Simulation summary

* MoRh2 [Cmcm]: PBEsol Debye temperature (elastic) 498.1 K
* AgYScAl [F-43m]: rSCAN V/N 22.0 Å3/atom
* YNi4Cu [F-43m]: HSE06 bulk elastic modulus 146 GPa
* InAl4P3As2 [Imm2]: GFN1-xTB (tight binding) (remark: without LO-TO splitting) maximum zone-center phonon frequency (no LO-TO splitting) 412 cm⁻¹
* Cd5Se3Te2 [Imm2], on the lattice of Hg5Se3Te2: HSE06 calculated smallest direct gap 1.279 eV; vs measured: CdSe0.6Te0.4 (hexagonal, P63mc): band gap 1.55 eV (film, optical absorption)
* ZrRu2Sn [Fm-3m], -1% biaxial strain in the (001) plane: PBEsol mean density of states in a window of roughly ±0.2 eV centred on EF 0.104 states/eV per atom, E_strained − E_unstrained 4.036 meV/atom, average in-plane stress (σxx + σyy)/2 (tensile > 0) -3.983 GPa
* Ti5Pt3 [Im-3m]: TM (remark: doubtful: it includes the strain energy of another functional's geometry) E_f -0.67 eV atom⁻¹
* AgZnInS3 [Cm]: vdW-DF3-opt1 calculated band gap 0.30 eV
* Nb4Pt [C2/m]: optB88-vdW (remark: doubtful: it includes the strain energy of another functional's geometry) E_f -0.23 eV atom⁻¹
* Mg4S2SeTe [Cm]: TPSSh calculated smallest direct gap 2.860 eV
* MgSnNi2 [Fm-3m]: PBEsol E_f -0.30 eV atom⁻¹
* K2Li4LaAcAs4 [C2/m]: PET-MAD-S 1.6 (machine-learned potential) V/N 25.2 Å3/atom
* Na2ZnSnSTe3 [Cm]: HSE06 (remark: doubtful) calculated smallest direct gap 1.083 eV
* Cr3Co4Zn [R-3m]: r²SCAN+rVV10 magnetic moment per atom 1.02 μB per atom
* RhAl3 [Cmcm]: PBEsol E_f -0.65 eV atom⁻¹
* Sr2HgO2Cl2 [C2/m], (001) in-plane biaxial strain of -1%: LAK calculated band gap 4.08 eV